Computed values

At the PBE+D3(BJ) level, HfTi4Se10 (space group P-3m1) (+0.75% biaxial strain in the (0001) plane) shows an average volume per atom of 21 Å³/atom. According to PET-MAD-S 1.6 (machine-learned potential), δ′-NbN (space group P63/mmc) (+1.6% biaxial strain in the (0001) plane) has an average volume per atom of 11 Å³/atom. When unstrained NbN (P63/mmc) is measured, the volume is 10.55 Å³/atom (diffraction).